Calculated properties

monoclinic CsCa8Ga9Ta2Si6TeO42 [C2, no. 5] was studied in r²SCANh, where its E_form equals -2.77 eV atom⁻¹.

Within r2SCAN, tetragonal RbTaTeO6 [P4_122, no. 91] is found to have a D_calc of 5.98 g cm⁻³, a formation energy with respect to competing phases of -82 meV per atom and an E_coh of 5.26 eV atom⁻¹.

Within r²SCAN+rVV10, Hf2TeS3 [C2/m] is found to have a V/N of 25.2 A^3/atom.

cubic Lu2Ni2O7 [Fd-3m, no. 227] was studied in r²SCANh, where its calculated minimum direct band gap equals 1.74 eV, its D_calc equals 8.54 g cm⁻³ and its formation energy with respect to competing phases equals 41 meV per atom.

Within r²SCAN+U, tetragonal K2V3O8 [P4bm, no. 100] (remark: the magnetic order is undecided) is found to have a highest magnetic moment on any atom of 0.66 μ_B, a Js of 0.06 T and an E(lowest non-FM order) − E(FM) of 0.0 meV per magnetic atom. Experiment gives it an ordered moment of 0.72 μB (single crystal, for V, 1.6 K, single-crystal neutron diffraction).

monoclinic Ba3SrZrW3O6N6 [Cc, no. 9] was studied in r²SCAN+rVV10, where its net magnetic moment μ equals 0.00 μ_B/atom.

Within r2SCAN, tetragonal Cu2CdSiSe4 [I-42m, no. 121] is found to have a B0 of 67 GPa.

Within r2SCAN, cubic Ti13N16 [I-43m, no. 217] is found to have a modulus of rigidity of 148 GPa and a modulus of elasticity of 370 GPa.

orthorhombic BiTcO5 [P2_12_12_1, no. 19] was studied in r2SCAN, where its E_form equals -1.44 eV atom⁻¹.

PbAl2O4 [Ama2] was studied in G0W0@r²SCAN (with r²SCAN's spin-orbit coupling added), where its calculated G0W0+SOC direct band gap equals 5.68 eV and its calculated Eg,dir − Eg (G0W0+SOC) equals 0.09 eV.

FeIr3 [P63/mmc] was studied in r2SCAN, where its highest magnetic moment on any atom equals 3.18 μ_B, its Js equals 0.00 T, its Fermi-level spin polarization magnitude equals 0.00 % and its E(lowest non-FM order) − E(FM) equals -60 meV per magnetic atom.

Within HSE06, BaBi2S4 [R-3m] is found to have a calculated energy gap of 1.66 eV.

Within r2SCAN, monoclinic HfW2O8 [C2/m, no. 12] is found to have a B0 of 22 GPa. As measured, HfW2O8 (α, P213) has a bulk modulus of 69 GPa (298 K).

hexagonal Mg2Fe3Ni9P7 [P-6, no. 174] was studied in r2SCAN, where its B0 equals 148 GPa.

YMg3N3 [P63/mmc] was studied in r2SCAN, where its B0 equals 130 GPa.

Within r2SCAN, hexagonal NiWN2 [P6_3/mmc, no. 194] is found to have a B0 of 300 GPa.

Within r2SCAN, orthorhombic CdIn3GeN5 [C222_1, no. 20] is found to have a formation energy with respect to competing phases of 35 meV per atom and an E_coh of 3.68 eV atom⁻¹.

tetragonal NaSr2BiTe [P4/nmm, no. 129] was studied in HSE06, where its calculated energy gap equals 1.09 eV.

Within r²SCAN+rVV10, tetragonal Cs2HgO2 [I4/mmm, no. 139] is found to have a net magnetic moment μ of 0.00 μ_B/atom.

Within r²SCAN+rVV10, triclinic CsSe4S5 [P1, no. 1] is found to have a D_calc of 3.21 g cm⁻³ and an E_coh of 2.90 eV atom⁻¹.

a monoclinic MgAlF5(10-1) slab [C2/c, no. 15] was studied in r2SCAN, where its surface formation energy equals 0.60 J/m^2.

orthorhombic HfTi2Fe6Si3 [Immm, no. 71] was studied in r²SCAN+rVV10, where its V/N equals 11.6 A^3/atom.

rhombohedral HfNb2C2 [R-3m, no. 166] was studied in LDA, where its D_calc equals 9.98 g cm⁻³, its formation energy with respect to competing phases equals 8 meV per atom and its total DOS at the Fermi energy equals 0.25 per eV per atom.

Within r2SCAN, tetragonal Hf3Al [I4/mmm, no. 139] is found to have an E_form of -0.23 eV atom⁻¹.

Within r2SCAN, Sr2NiWO6 [I4/m] is found to have a calculated energy gap of 2.73 eV. When it is measured, the band gap is 3.3 eV (powder, UV-vis diffuse reflectance).

hexagonal SrGa6Al6O19 [P6_3mc, no. 186] was studied in r2SCAN, where its modulus of rigidity equals 100 GPa and its modulus of elasticity equals 256 GPa.

The (001) surface of ZrGa2 [Imma] was studied in r2SCAN, where its vacuum work function equals 4.38 eV.

Within r2SCAN, Ti2MoCu [P4/mmm] is found to have an E_form of -0.13 eV atom⁻¹.

Within r2SCAN, rhombohedral ScAl3C3 [R3m, no. 160] is found to have a D_calc of 3.30 g cm⁻³, a formation energy with respect to competing phases of 27 meV per atom and an E_coh of 5.84 eV atom⁻¹.

rhombohedral Bi20Se3 [R-3m, no. 166] was studied in r²SCAN+D4, where its D_calc equals 9.29 g cm⁻³, its formation energy with respect to competing phases equals 7 meV per atom and its total DOS at the Fermi energy equals 0.09 per eV per atom.

a tetragonal MgHf2TaN4(001) slab [P4/mmm, no. 123] was studied in r2SCAN, where its surface formation energy equals 1.52 J/m^2.

monoclinic SnGe9 [P2_1, no. 4] was studied in QSGW, where its QSGW direct band gap equals 0.52 eV. Experiment gives Ge0.9Sn0.1 (alloy, Fd-3m) a smallest direct gap of 0.53 eV (film, 59 nm, 82 K, photovoltage spectroscopy).